Compound & Symmetry & Method & Estimated Ce³⁺ Stokes shift [eV] & Estimated FWHM of each of the two Ce³⁺ emission bands at room temperature [meV] \\
\hline
tetragonal Y$_2$Si$_3$O$_3$N$_4$ & P-42$_1$m, no. 113 & an estimate of Ce³⁺'s light (PBEsol ΔSCF and a learned potential's force constants) & 0.20 & 196 \\